Within vdW-DF-cx, ScBiS3 (R3m) is found to have a crystallographic density D_x of 5.03 g/cm^3 and an energy above the lowest-energy combination of other phases of 68 meV/atom. Sc2Si4O11 (C2221) was studied in r²SCAN, where its formation enthalpy equals -3.26 eV atom⁻¹. Within r²SCAN, SnSe (P-43m) (no spin) is found to have a volume of 27.9 Å3/atom. In experiments on SnSe (Fm-3m), the volume is 27.27 Å³/atom (diffraction). Within r²SCAN, the (051) surface of Li10Au3Zn4GaAl2As10 (C2) (remark: may be polar) is found to have a surface formation energy of 0.57 J m⁻². Within r2SCAN+rVV10, Ga2MgAs2Te2S2 (P-3m1) is found to have a shear modulus of 20 GPa and a modulus of elasticity in tension of 51 GPa. Within DFT-LDA, SnGaSr (P63mc) is found to have a crystallographic density D_x of 5.71 g/cm^3, an energy above the lowest-energy combination of other phases of 29 meV/atom and a DOS at E_F of 0.29 per eV per atom. Au2K3 (P42/mnm) was studied in r²SCAN, where its theoretical energy band gap equals 0.00 eV. Within r2SCAN+rVV10, the (105) surface of SnInAgSe4 (I-4) is found to have a surface formation energy of 0.48 J m⁻². Within r2SCAN+rVV10, the (210) surface of pyrite-type MgTe2 (Pa-3) is found to have a surface formation energy of 0.54 J m⁻². Within r²SCAN, karrooite (MgTi2O5) (Cmcm) is found to have an ion-clamped dielectric constant of 5.02, a min. optical phonon freq. (Γ point) of 59 cm⁻¹, a highest zone-centre vibrational frequency including the LO shift of 923 cm⁻¹, an average polar-mode frequency ⟨ω⟩ of 119 cm⁻¹ and a minimum principal static dielectric constant ε_s,min of 21.8. BiNd2 (I4/mmm) was studied in r2SCAN+rVV10, where its bulk elastic modulus equals 58 GPa. SnGaLaSrO6 (P21) was studied in r²SCAN, where its magnetization M equals 0.00 μB/atom. Within GGA-PBEsol, ScTiTaWC4 (R3m) is found to have a bulk elastic modulus of 287 GPa. bismuth oxide (Iba2) was studied in r2SCAN+rVV10, where its crystallographic density D_x equals 9.11 g/cm^3, its energy above the lowest-energy combination of other phases equals 19 meV/atom and its cohesive energy equals 4.05 eV atom⁻¹. In experiments on Bi2O3 (P21/c), the cohesive energy is 1735.6 kJ/mol (298.15 K, enthalpy of atomisation at 298 K). In experiments on Bi2O3 (α (bismite), P21/c), the density is 9.371 g/cm³ (298 K, X-ray density). Within r2SCAN+U, Ti4FeMgO10 (Amm2) (remark: without scattering by spins) is found to have a lattice thermal conductivity along the a axis at 300 K from the Boltzmann transport equation with r2SCAN+U of 6.80 W m⁻¹ K⁻¹, a lattice thermal conductivity along the b axis at 300 K (BTE, r2SCAN+U) of 8.20 W m⁻¹ K⁻¹, a phonon thermal conductivity in the c direction at 300 K from the BTE with r2SCAN+U force constants of 7.81 W m⁻¹ K⁻¹, a lattice thermal conductivity along the most conductive direction at 300 K (BTE, r2SCAN+U) of 8.20 W m⁻¹ K⁻¹ and an orientation-averaged κ_ph at 300 K with all elements monoisotopic (Boltzmann transport, r2SCAN with a Hubbard U correction) of 7.62 W m⁻¹ K⁻¹. Within r²SCAN, Ti4Mg3N7 (R3) is found to have a magnetization M of 0.00 μB/atom.